Crystal, Symmetry, Case, Functional, Remark, Result, measured
SnHf2GeO8, #71, -, PBE, -, enthalpy of formation -2.55 eV per atom, -
L10 FePt, -, "(110) surface, 7.6 Å film", PBEsol, -, work function Φ 5.07 eV, -
Mo2W2SeTe7, #6, "neutral tungsten vacancy (next to 1 Se, 5 Te and 2 W), 24-atom cell", r2SCAN+rVV10, -, electronic density of states near the Fermi level (within about 0.4 eV) 0.391 states/eV per atom, -
BiNa3, #225, "(110) surface, 13.4 Å film", HSE06, doubtful: the gap is so narrow that the bands may be crossed or inverted, calculated Eg (direct) 0.099 eV, "BiNa3 (monolayer (single triple layer), (001) oriented, P63/mmc): band gap 0.44 eV (monolayer, film, 5 K, scanning tunnelling spectroscopy)"